Calculated properties

Ge4RuP4 [P1] was studied in DFT-PBEsol, where its theoretical min. direct gap equals 1.150 eV.
Within DFT (LDA), ordered Si0.5Ge0.5O2 [P1] ((100) in-plane biaxial strain of +1%, no out-of-plane cell relaxation) is found to have a theoretical min. direct gap of 4.342 eV.
ordered AlP0.25As0.75 [Pmm2] (-1.5% [001] uniaxial strain) was studied in evGW@r²SCAN, where its theoretical min. direct gap equals 2.156 eV.
Within DFT-r2SCAN, Hg2SnTe2Se2 [P2] (at p = 6 GPa) is found to have a theoretical min. direct gap of 0.440 eV.
Within MGGAC, Cs2Hg3Zr2S8 [P-1] is found to have a theoretical min. direct gap of 3.059 eV.
Within DFT-HSE06, KLi2BP2 [I4/mmm] is found to have a theoretical min. direct gap of 2.271 eV.
As measured, MgSiO3 (enstatite, Pbca) has a band gap of 8.8 eV (300 K, normal-incidence specular reflectance). Within DFT-HSE06, MgSiO3 [C2/m] is found to have a theoretical min. direct gap of 6.884 eV.
HfSn2Se6 [R-3] was studied in vdW-DF-cx (remark: doubtful: the gap is so narrow that the bands may be crossed or inverted), where its theoretical min. direct gap equals 0.439 eV.
Cd3STe2 [Cmc21] was studied in SG4, where its theoretical min. direct gap equals 0.865 eV.
Pb4ZnS4Se [R3m] was studied in M05, where its theoretical min. direct gap equals 2.714 eV.
InScO3 [Imma] was studied in GW (G0W0@r²SCAN), where its theoretical min. direct gap equals 2.844 eV.
Within DSH, In2Al3P4Sb [R3m] ((11-20) in-plane biaxial strain of +2%, no out-of-plane cell relaxation) is found to have a theoretical min. direct gap of 0.999 eV.
When unstrained CdSe (wurtzite, P63mc) is measured, the band gap is 1.73 eV (at Γ). Within mBEEF, wurtzite CdSe [P63mc] (+2.25% shear strain between [1-100] and [0001]) is found to have a theoretical min. direct gap of 1.241 eV.
Within HISS, TaNbAs2O10 [Amm2] is found to have a theoretical min. direct gap of 5.902 eV, a harmonic mean of the directional hole effective masses of 2.712 m_0, a Hill shear modulus of 42.56 GPa, a Hill Young's modulus EH of 114.1 GPa, a polycrystalline Poisson's ratio ν (Hill average) of 0.341 and a longitudinal wave velocity of the polycrystalline aggregate of 6.079 km/s.
SrCu2Se2 [P-3m1] was studied in DFT-r2SCAN, where its theoretical min. direct gap equals 0.946 eV.
In experiments on ScVO4 (I41/amd) at ambient pressure, the optical gap is 3.49 eV (77 K, lowest band of the luminescence excitation spectrum). scandium orthovanadate [P2/c] (at p = 3 GPa) was studied in DFT-HSE06, where its theoretical min. direct gap equals 3.576 eV.
Within SCAN, NaMgIrH6 [F-43m] is found to have a theoretical min. direct gap of 4.382 eV.
Sn3TeSe8 [R-3m] was studied in HISS, where its theoretical min. direct gap equals 1.420 eV.
Experiment gives AgInTe2 (I-42d) a smallest direct gap of 1.12 eV (300 K, absorption). Within DFT-r2SCAN, silver indium ditelluride [P-4m2] is found to have a theoretical min. direct gap of 0.249 eV.
Within DFT-HSE06, Zn6SSeTe4 [P3m1] is found to have a theoretical min. direct gap of 1.494 eV.
AgGa2AsTe2 [I-4m2] was studied in DFT-HSE06, where its theoretical min. direct gap equals 0.720 eV.
In experiments on BaTiO3 (P4mm), the smallest direct gap is 3.13 eV (tetragonal, single crystal, 298 K, from k^2 extrapolation, optical absorption edge). tetragonal BaTiO3 [P4mm] was studied in rSCAN, where its theoretical min. direct gap equals 2.812 eV.
Within DD-r²SCANH, LiZn2AlO4 [I-42m] is found to have a theoretical min. direct gap of 5.931 eV.
Within DFT-HSE06, ordered Ba0.5Ca0.5Te [P4/mmm] (lattice parameters set to SrCaTe2 values) is found to have a theoretical min. direct gap of 2.056 eV.
Within DFT-HSE06, CsCu2RhCl6 [R-3] (at p = 6 GPa) is found to have a theoretical min. direct gap of 2.266 eV.
Experimentally, unstrained ZnS (sphalerite, F-43m) has a band gap of 3.6 eV (at Γ). 10H-zinc(II) sulfide ((0001) in-plane biaxial strain of -2.4%, no out-of-plane cell relaxation) was studied in DFT-HSE06, where its theoretical min. direct gap equals 3.571 eV.
Within DFT-HSE06, PbAl2S4 [I422] is found to have a theoretical min. direct gap of 3.223 eV.
Sc3InAl2N6 [P3m1] was studied in r²SCAN+SOC, where its theoretical min. direct gap equals 1.763 eV.
Within DFT-HSE06, Ba6Se3TeS2 [C2/m] (-2% (001) biaxial strain) is found to have a theoretical min. direct gap of 2.589 eV.
Within LDA+U, Li2CaTiO4 [I-42m] is found to have a theoretical min. direct gap of 4.497 eV.
K2PbHfTe4 [P2/m] (at 0.5 GPa) was studied in r²SCAN+rVV10, where its theoretical min. direct gap equals 0.620 eV.
ordered ZnSe0.4Te0.6 [I-4m2] was studied in DFT-PBEsol, where its theoretical min. direct gap equals 0.968 eV.